Task: estimate the r2SCAN meta-GGA result for SnGe2 (Pnnm).
Answer: formation energy per atom 0.38 eV atom⁻¹

Q: What does BLYP give for LiAuSb (P4/nmm) (under biaxial strain of -3% in the (100) plane)?
A: The V/N is 24.1 Å^3/atom.

Q: What does PET-OMat-S (machine-learned potential) give for NiAg2Al5 (Pmm2)?
A: The formation energy per atom is -0.10 eV atom⁻¹.

Task: estimate the DFT (PBE) result for TaVCN (Pmm2).
Answer: electronic DOS in a window of about ±0.2 eV centered on the Fermi energy 0.655 states/eV per atom, spin polarization near the Fermi level -4.80 % and highest spin magnetic moment among all atomic sites 0.108 μB

Task: estimate the DFT (PBE) result for ordered Ge0.75Si0.25O2 (C2) (+3% axial strain in the [100] direction).
Answer: hole effective mass (harmonic mean over directions) 3.008 m_0, elastic strain energy 1.633 meV atom⁻¹ and σ (uniaxial, tension positive) 1.244 GPa

Task: estimate the vdW-DF-cx result for TaMoS2Te2 (P-6m2) (+0.8% uniaxial strain along [0001]).
Answer: electronic DOS in a window of about ±0.2 eV centered on the Fermi energy 0.757 states/eV per atom, elastic strain energy 0.124 meV atom⁻¹ and σ (uniaxial, tension positive) 0.424 GPa

Task: estimate the HSE06 hybrid DFT result for a sheet of AgGaSeTe.
Answer: calculated bandgap 0.00 eV

Task: estimate the DFT (PBEsol) result for Pt2Si (Fm-3m).
Answer: V/N 15.3 Å^3/atom
Experiment gives Pt2Si (I4/mmm) a volume of 15.49 Å³/atom (diffraction).

Task: estimate the DFT (PBEsol) result for LiAgCl2 (R-3m) (+1.6% uniaxial deformation along [1-100], cell otherwise fixed).
Answer: softest optical mode frequency at q = 0 (negative if unstable) 74.80 1/cm

Task: estimate the DFT (PBEsol) result for Fe2Si3 (P-4c2) (under biaxial strain of +2.25% in the (001) plane).
Answer: mean biaxial stress (tension positive) 8.765 GPa

Q: What does DFT (PBE) give for Ti2CN (P3m1) (-2.4% uniaxial strain along [0001])?
A: The mean transverse normal strain is 0.541 %.

Q: What does DFT (PBE) give for LaNi2Zn (P63/mmc) (under biaxial strain of +3% in the (10-10) plane)?
A: The lattice parameter c is 16.98 angstrom, the mass density is 7.759 g/cm3, the mean nearest-neighbour distance is 2.670 angstrom, the minimum distance from Ni to its nearest neighbors is 2.542 angstrom, the maximum distance from Ni to its first-shell neighbors is 2.734 angstrom and the out-of-plane strain ε⊥ for the (10-10) orientation is -2.564 %.

Q: What does PBE+D3(BJ) give for RbCuO (I4/mmm) (at the lattice parameters of KCuO)?
A: The calculated bandgap is 1.20 eV.

Q: What does SevenNet-0 (machine-learned potential) give for Heusler LiIrGa2 (biaxially strained by +3% in the (001) plane, cell otherwise fixed)?
A: The elastic strain energy is 18.85 meV atom⁻¹ and the mean biaxial stress (tension positive) is 6.684 GPa.

Task: estimate the DFT-LDA result for orthorhombic tridymite (SiO2) (C2221) (remark: doubtful).
Answer: hole effective mass (harmonic mean over directions) 2.250 m_0

Task: estimate the HSE06@PBE result for γ-GaSe (R3m) (under biaxial strain of +1.5% in the (0001) plane) (remark: doubtful: the step to a band edge, which was taken from another method's bands, may not hold here).
Answer: calculated bandgap 0.92 eV
Experiment gives unstrained GaSe (R3m) a band gap of 2.1 eV (Photoluminescence).